Simulation summary

Q: What does DFT-PBEsol give for SrCaP4 [C2]?
A: The volume is 21 Å³ per atom.

Q: What does DFT-r2SCAN give for Ag₂CeN₂ [P3̄m1] (-1.2% biaxial strain in the (0001) plane)?
A: The density of states within about 0.2 eV of the Fermi level is 0.167 states/eV per atom, the energy relative to the unstrained cell is 2.817 meV/atom and the mean in-plane stress, positive in tension is -2.236 GPa.

Task: estimate the rev-vdW-DF2 result for WAs₂ (tungsten diarsenide) [I4/mcm].
Answer: volume 17 Å³ per atom

Q: What does DFT-HSE06 give for MnCo₂Ge [Fm3̄m] (+1.5% biaxial strain in the (001) plane)?
A: The computed band gap is 0.0 eV.
Experiment gives unstrained MnCo2Ge (L21 Heusler, Fm-3m) a band gap of 0 eV (metallic, no gap).

Task: estimate the DFT-r2SCAN result for LaCuTa2O7Cl [P4/mmm].
Answer: formation energy -2.8 eV per atom

Task: estimate the DFT-r2SCAN result for Rb₅CuBiAs [R3m].
Answer: formation energy -0.4 eV per atom

Q: What does DFT-PBEsol give for TaMnC [P-62m]?
A: The density of states within about 0.2 eV of the Fermi level is 0.543 states/eV per atom.

Task: estimate the DFT-PBEsol result for NaAc2FeSe6 [Fm-3m].
Answer: net magnetic moment 0.2 μB per atom

Q: What does DFT-PBEsol give for YVNi₄ [F4̄3m] (remark: not the ground state)?
A: The formation energy is -0.2 eV per atom.

Task: estimate the DFT (LDA) result for VFeCoAu [Pmmm] (remark: doubtful).
Answer: net magnetic moment 0.2 μB per atom

Q: What does PET-OMat-S (machine-learned potential) give for Ni₂In [Pnma] (remark: without LO-TO splitting)?
A: The highest zone-center phonon frequency is 234 cm⁻¹.

Q: What does DFT-PBEsol give for Ga4Al3Sb2As5 [R3m]?
A: The formation energy is -0.3 eV per atom.

Q: What does r2SCAN+D3(BJ) give for WSBr₄ (tungsten thiotetrabromide) [P1̄] (on the lattice of WSCl4) (remark: doubtful)?
A: The hole mass (harmonic mean over directions) is 1.232 m_e.

Q: What does DFT-PBEsol give for Cu2NiAl3 [P4/mmm]?
A: The bulk modulus is 145 GPa.

Q: What does WC give for AgCuAl [Imma] (on the lattice of PtCuAl)?
A: The density of states within about 0.2 eV of the Fermi level is 0.209 states/eV per atom.

Task: estimate the DFT-r2SCAN result for Sr2CuO2I [R-3m].
Answer: lowest optical phonon at the zone centre (negative if imaginary) 53.77 cm⁻¹

Task: estimate the DFT-HSE06 result for TiVMo₂O₆ [R3] (+1% uniaxial strain along [0001]) (remark: doubtful).
Answer: net magnetic moment 0.1 μB per atom

Q: What does AM05 give for TaV2Ni6Zn3 [Cmmm] (remark: doubtful: it includes the strain energy of another functional's geometry)?
A: The formation energy is -0.3 eV per atom.

Q: What does DFT-r2SCAN give for HgBe₄S₅ [I4̄]?
A: The volume is 16 Å³ per atom.

Task: estimate the HSEsol result for Sn2ZrS4Te2 [P-3m1] (at 8 GPa).
Answer: computed band gap 0.0 eV

Q: What does DFT-r2SCAN give for TiRhCoZn [F4̄3m]?
A: The density is 8.845 g/cm³, the mean distance to the nearest neighbour is 2.560 Å, the lattice constant a is 5.912 Å and the mean distance from the Zn site to its 8 nearest neighbours is 2.560 Å.

Task: estimate the AM05 result for MgCu2-type ScNi₂ (at 2.5 GPa).
Answer: lowest optical phonon at the zone centre (negative if imaginary) 127.7 cm⁻¹

Task: estimate the HISS+SOC result for ZrIr₂Co [P4/mmm] (-2.4% biaxial strain in the (100) plane).
Answer: density of states within about 0.2 eV of the Fermi level 0.490 states/eV per atom, mean Fermi velocity 5.219 10⁵ m/s, energy relative to the unstrained cell 22.00 meV/atom and mean in-plane stress, positive in tension -10.22 GPa

Task: estimate the DFT-r2SCAN result for Ag₅Li₄ [I4/mmm].
Answer: density of states within about 0.2 eV of the Fermi level 0.301 states/eV per atom